Sr3CoC3P3 (space group P63/m) was studied in DFT (r2SCAN), where its theoretical VBM–CBM gap equals 0.41 eV.
A sheet of NbS2H (space group R3m) (4 layers) was studied in HSE06+D3, where its theoretical VBM–CBM gap equals 2.57 eV.
Within HISS, HfZr2 (space group P6/mmm) is found to have a theoretical VBM–CBM gap of 0.00 eV. Experiment gives HfZr2 (phase not stated) a band gap of 0 eV (a metal, no gap).
Within hybrid DFT (HSE06), SnPb5SeTe2S3 (space group Pm) is found to have a theoretical VBM–CBM gap of 0.73 eV.
Within PBEsol+DMFT, the (110) surface plane of half-Heusler ZrPdGe (4.3 Å film) is found to have a theoretical VBM–CBM gap of 0.29 eV.
The (11-20) surface of ScCu4P2 (space group R-3m) (9.8 Å film) was studied in hybrid DFT (HSE06), where its theoretical VBM–CBM gap equals 0.00 eV.
Within TASK, the (10-10) surface plane of KLi2AsBr6 (space group R-3) (7.7 Å film) is found to have a theoretical VBM–CBM gap of 2.03 eV.
CdZn3S4 (space group Cm) was studied in hybrid DFT (HSE06), where its theoretical VBM–CBM gap equals 2.87 eV. When Cd0.25Zn0.75S (alloy, P63mc) is measured, the band gap is 3.2 eV (film, optical absorption).
Within hybrid DFT (HSE06), Hf4GeC2Bi (space group P-6m2) is found to have a theoretical VBM–CBM gap of 0.00 eV.
The (100) surface plane of Cu2SiS3 (space group Cmc2_1) (10.8 Å film) was studied in DFT (LDA), where its theoretical VBM–CBM gap equals 1.68 eV. As measured, bulk Cu2SiS3 (phase not stated) has a band gap of 2.56 eV.
Fe3Co2Pt4Ni (space group Pmm2) was studied in hybrid DFT (HSE06), where its theoretical VBM–CBM gap equals 0.00 eV.
Within HSE06+D3(BJ), a sheet of Nb2Sn3S6Se4 (space group Cm) (1 layer) is found to have a theoretical VBM–CBM gap of 0.44 eV.
Within DFT-PBEsol, the (100) surface plane of MgLa2Co2 (space group P4/mbm) (10.9 Å film) is found to have a theoretical VBM–CBM gap of 0.00 eV.
Within hybrid DFT (HSE06), ScTl5S4 (space group C2/m) is found to have a theoretical VBM–CBM gap of 0.78 eV.
A 2D sheet of Te2Se (space group R3m) (2 layers) was studied in vdW-DF-C09, where its theoretical VBM–CBM gap equals 0.41 eV.
Cs3TaPo4 (space group I-43m) was studied in hybrid DFT (HSE06), where its theoretical VBM–CBM gap equals 1.96 eV.
Within HSE06+D3(BJ), TaNbMoWSe8 (space group Pm) is found to have a theoretical VBM–CBM gap of 0.00 eV.
Within hybrid DFT (HSE06), the (100) surface plane of La5GaSe4 (space group I4/m) (4.8 Å film) is found to have a theoretical VBM–CBM gap of 0.00 eV.
SnSTe (space group P2_1/m) was studied in hybrid DFT (HSE06), where its theoretical VBM–CBM gap equals 0.00 eV.
InGa2Te4 (space group I-42m) was studied in hybrid DFT (HSE06), where its theoretical VBM–CBM gap equals 0.00 eV.
The (010) surface plane of MgZnSe2 (space group Pmc2_1) (21.3 Å film) was studied in PBEsol+D3, where its theoretical VBM–CBM gap equals 1.91 eV.
Within hybrid DFT (HSE06), Ir2Rh3Ni2 (space group P-1) is found to have a theoretical VBM–CBM gap of 0.00 eV.
YPt2Al (space group P6_3/mmc) was studied in vdW-DF-cx, where its theoretical VBM–CBM gap equals 0.00 eV.
Within vdW-DF-cx, vanadium monosulfide (space group Pnma) is found to have a theoretical VBM–CBM gap of 0.00 eV.